{"compound": "Al2YB2N5", "space_group": "Imm2", "method": "DFT-PBEsol", "remark": "doubtful", "mean electronic relative permittivity": 6.617, "long-wavelength refractive index (mean over directions)": 2.572}
{"compound": "Ca2BaCs2Se4", "space_group": "C2/m", "method": "DFT-r2SCAN", "mean electronic relative permittivity": 3.749, "long-wavelength refractive index (mean over directions)": 1.936}
{"compound": "AgLi2SO4F", "space_group": "P-42m", "method": "DFT-PBEsol", "mean electronic relative permittivity": 2.936, "long-wavelength refractive index (mean over directions)": 1.714}
{"compound": "Zn2Ge2P3Sb", "space_group": "C2", "method": "DFT-PBEsol", "remark": "doubtful", "mean electronic relative permittivity": 15.06, "long-wavelength refractive index (mean over directions)": 3.881}
{"compound": "Cs2CaH2F2", "space_group": "I4/mmm", "system": "at 4 GPa", "method": "DFT (LDA)", "mean electronic relative permittivity": 3.093, "long-wavelength refractive index (mean over directions)": 1.759, "birefringence (extraordinary less ordinary index)": -0.017}
{"compound": "RbCsTeF4Br2", "space_group": "I-4m2", "method": "DFT (LDA)", "mean electronic relative permittivity": 2.900, "long-wavelength refractive index (mean over directions)": 1.703, "birefringence (extraordinary less ordinary index)": 0.435}
{"compound": "rhombohedral perovskite AlLaO3", "system": "shear strain of +0.75% between the [1-100] and [11-20] directions", "method": "DFT-PBEsol", "mean electronic relative permittivity": 4.780, "long-wavelength refractive index (mean over directions)": 2.186, "experiment": "unstrained AlLaO3 (R-3c): refractive index 2 (at 1240 nm, spectroscopic ellipsometry); unstrained AlLaO3 (perovskite, R-3c): electronic permittivity 4.51 (single crystal, FTIR reflectivity with factorized TO-LO fit)"}
{"compound": "AsTeCl", "space_group": "P63mc", "method": "GAM", "remark": "doubtful", "mean electronic relative permittivity": 10.98, "long-wavelength refractive index (mean over directions)": 3.314}
{"compound": "Zn2HgCdS4", "space_group": "Cm", "system": "ε_[010] = +0.75%, uniaxial", "method": "DFT-PBEsol", "remark": "doubtful", "mean electronic relative permittivity": 7.025, "long-wavelength refractive index (mean over directions)": 2.651}
{"compound": "VNa3S2Se2", "space_group": "Cmm2", "method": "DFT-r2SCAN", "mean electronic relative permittivity": 2.434, "long-wavelength refractive index (mean over directions)": 1.560}
{"compound": "ordered Ba0.75Sr0.25O2", "space_group": "Immm", "method": "r2SCAN+D3(BJ)", "mean electronic relative permittivity": 3.302, "long-wavelength refractive index (mean over directions)": 1.817}
{"compound": "Ti2SrBaO6", "space_group": "Fm-3m", "method": "r2SCAN+D3(BJ)-ATM", "mean electronic relative permittivity": 5.832, "long-wavelength refractive index (mean over directions)": 2.415, "birefringence (extraordinary less ordinary index)": 0.000, "experiment": "Ba0.5Sr0.5TiO3 (alloy, Pm-3m): electronic permittivity 5.37 (298 K, square of refractive index, film deposited at 0% OMR, refractive index squared), refractive index 2.45 (film, at 470 nm, 298 K)"}